Computed values

| formula | symmetry | case | theory | calculated lowest direct bandgap [eV] | observed |
|---|---|---|---|---|---|
| SrTiO3 | R3m | - | GW (G₀W₀@PBE) | 3.933 | SrTiO3 (cubic perovskite, Pm-3m): smallest direct gap 3.75 eV |
| B1 NaI | - | -4.5% uniaxial strain along [111] | HSEsol | 4.477 | unstrained NaI (Fm-3m): band gap 5.8 eV |
| Ga₂S₂Te | I4₁md | - | HSE06@PBE | 3.083 | - |
| H₂SeO₃ | P1 | at 6 GPa | GW (G₀W₀@PBEsol) | 6.693 | - |
| NaTaO₃ | R3̄ | - | PBEsol | 4.709 | NaTaO3 (perovskite, Pnma): band gap 4.0 eV (approximate) |
| HfZr₂SiO₈ | C2/m | -3% uniaxial strain along [100], other dimensions held | HSE06@PBE | 4.641 | - |
| HfZrO₄ | Pc | +2.4% uniaxial strain along [010], other dimensions held | GW (G₀W₀@PBE) | 5.815 | - |
| ZnGeO₂ | C2/m | at 6 GPa | GLLB-SC | 2.751 | - |
| SiO2 | C2/c | - | HSE06 | 7.473 | SiO2 (P42/mnm): optical gap 8.75 eV (single crystal, 290 K, optical absorption threshold) |
| GeBiInSe₄ | - | nanosheet | r2SCAN | 0.872 | - |
| InGa2AlSb4 | Pmm2 | - | HSE06 | 0.739 | - |
| Cs₃RbPt₂Cl₁₂ | P4̄m2 | - | PBEsol | 1.949 | - |
| RbZn4As3 | P4/mmm | +1.6% uniaxial strain along [110] | HSE06 | 0.631 | unstrained RbZn4As3 (P4/mmm): band gap 0.58 eV (polycrystal, Arrhenius fit of intrinsic resistivity above 595 K) |
| In₃AlP₄ | Pm | - | LAK | 1.918 | In3AlP4 (alloy, P63mc): band gap 2.05 eV (nanostructure, 300 K, cathodoluminescence) |
| defect chalcopyrite HgGa₂Se₄ | I4̄ | -0.75% uniaxial strain along [001] | LDA | 0.867 | unstrained HgGa2Se4 (thiogallate, I-4): smallest direct gap 1.95 eV (300 K, optical) |
| Li₄Br₃Cl | Pm3̄m | +2.25% shear strain between [001] and [110] | HSE06@PBE | 6.252 | - |
| Al₂B₃N₃P₂ | Cm | at 10 GPa | r2SCAN | 1.757 | - |
| BaCaGa₄O₈ | Imm2 | - | HSE06@PBE | 4.907 | - |
| Ga₃Al₂As₂Sb₃ | Imm2 | +3.6% shear strain between [001] and [010] | HSE06@PBE | 0.891 | - |
| cubic perovskite BaZrO₃ | - | -1.2% uniaxial strain along [001] | PBE0@PBE | 5.938 | unstrained BaZrO3 (cubic perovskite, Pm-3m): smallest direct gap 4.86 eV (UV-visible transmittance) |
| Cd₂SnSiO₆ | R3 | -1.2% biaxial strain in the (10-10) plane | PBEsol | 1.736 | - |
| HfSiC₂ | P6₃mc | - | PBEsol | 0.995 | - |
| BPS₄ | I222 | +2.4% biaxial strain in the (001) plane | HSE06@PBE | 3.278 | unstrained BPS4 (alloy, Ibam): band gap 3.3 eV (UV-vis-NIR spectroscopy) |
| Sc2O3 | R-3m | - | PBEsol | 2.318 | Sc2O3 (cubic, Ia-3): band gap 6.0 eV |